Calculated properties

* orthorhombic Cd$_2$S$_5$SeTe$_2$Zn$_6$ [Cmm2], (001) in-plane biaxial strain of +1%: GGA-PBE longest distance from Cd to its first shell of neighbours 2.648 Å, strain normal to the (001) plane -1.203 %
* PdPt2 [P-3m1]: r²SCAN density of states within about 0.2 eV of the Fermi level 1.771 states/eV per atom, mean Fermi velocity 3.495 10⁵ m/s
* half-Heusler ScPtSb [F-43m]: HSEsol computed band gap 1.0 eV
* CdHgSeTe [P3m1]: Stillinger-Weber (force field) bulk modulus 47 GPa
* tetragonal Ba$_2$O$_8$Ti$_3$Y [P4/mmm]: PW91 volume 13 Å³ per atom
* MoCo2Al [P4/mmm]: EAM (force field) (remark: doubtful: it relaxed to a cell whose proportions differ from the given one's by over 8%) elastic constant C44 68.77 GPa, Poisson's ratio (Hill average) 0.345, longitudinal speed of sound in a polycrystal 4.641 km/s, transverse speed of sound in a polycrystal 2.255 km/s, elastic Debye temperature 315.9 K
* MgCdPb2O4 [Pm]: HSE06@PBE computed smallest direct gap 3.154 eV
* Ca4Mn5Ge6 [Cmc21]: GGA-PBE magnetic moment 0.2 μB per atom
* tetragonal AlAs$_3$In$_2$ [I-4m2]: DFT-LDA elastic constant C33 91.08 GPa, elastic constant C44 42.09 GPa, Poisson's ratio (Hill average) 0.286, Vickers hardness (empirical estimate) 4.845 GPa, longitudinal speed of sound in a polycrystal 4.573 km/s, transverse speed of sound in a polycrystal 2.502 km/s
* orthorhombic HgSeSnTe [Pmm2], under uniaxial strain of +3% in the [010] direction: r²SCAN mean transverse strain -1.034 %
* monoclinic Co$_2$O$_8$Te$_3$ [C2/c]: MACE-MPA-0 (machine-learned potential) volume 15 Å³ per atom
* PtCoSi2 [Pmn21]: GGA-PBEsol volume 13 Å³ per atom
* trigonal SSe$_2$TeZr$_2$ [P3m1]: rVV10 density 5.186 g/cm³, mean distance to the nearest neighbour 2.731 Å, lattice constant a 3.758 Å, lattice constant c 13.09 Å, mean distance from the Zr site to its first shell of neighbours 2.693 Å
* monoclinic Al$_2$AsIn$_2$P$_3$ [Pm]: GGA-PBEsol formation energy -0.3 eV per atom
* tetragonal K2SnCl6 [P4/mnc]: GGA-PBE formation energy -1.5 eV per atom; vs experiment: K2SnCl6 (Fm-3m): formation enthalpy -1518 kJ/mol (single crystal, 298 K)
* hexagonal Cl$_3$Mn$_2$N$_3$Y$_2$ [P-6m2]: GGA-PBE lattice constant a 3.734 Å, lattice constant c 14.99 Å, density 3.999 g/cm³, mean distance to the nearest neighbour 2.269 Å
* rhombohedral bismuth iron oxide, (0001) in-plane biaxial strain of +2.4%: GGA-PBEsol volume 12 Å³ per atom; vs experiment: unstrained BiFeO3 (R3c): volume 12.40 Å³/atom (10 K, diffraction)
* alpha-plumbous oxide: rev-vdW-DF2 volume 20 Å³ per atom; vs experiment: volume 19.63 Å³/atom (78 K, diffraction)
* trigonal niobium hemicarbide (Nb$_2$C) [P-3m1], shear strain of +0.75% between the [11-20] and [0001] directions: GGA-PBE mean distance to the nearest neighbour 2.194 Å, shortest distance from Nb to its first shell of neighbours 2.194 Å, longest distance from Nb to its first shell of neighbours 2.194 Å
* cubic CrLi$_3$S$_4$ [P-43m]: GGA-PBEsol elastic constant C44 2.31 GPa, largest spin moment on one atom 0.875 μB, Poisson's ratio (Hill average) 0.315
* orthorhombic CoMnPd$_2$ [Pmmm], (100) in-plane biaxial strain of -1.2%: PET-OMat-S (machine-learned potential) volume 14 Å³ per atom
* tetragonal MgPbSSe [P4/mmm]: PET-OMat-S (machine-learned potential) elastic constant C44 22.97 GPa, Poisson's ratio (Hill average) 0.257, longitudinal speed of sound in a polycrystal 4.081 km/s, transverse speed of sound in a polycrystal 2.335 km/s, elastic Debye temperature 264.9 K
* Ga$_2$Li$_2$S$_3$Te, nanosheet: GGA-PBE (remark: doubtful) work function 5.7 eV
* monoclinic GaInSSe [Pm], under uniaxial strain of +1.5% in the [100] direction: DFT-LDA electron effective mass 0.08 electron masses